Simulation summary

We ran r2SCAN+rVV10 on GeBi2Te4 (space group R-3m) (-3% biaxial strain in the (0001) plane) (remark: without LO-TO splitting) and found that its highest-frequency Γ mode without LO–TO splitting is 164 cm-1. Measurements on unstrained GeBi2Te4 (R-3m) find a highest zone-centre phonon of 159.8 cm⁻¹ (single crystal, 4 K, Raman scattering).
When CdCuO2 (space group P3m1) is calculated with PBEsol, the net spin moment is 0.16 Bohr magnetons per atom.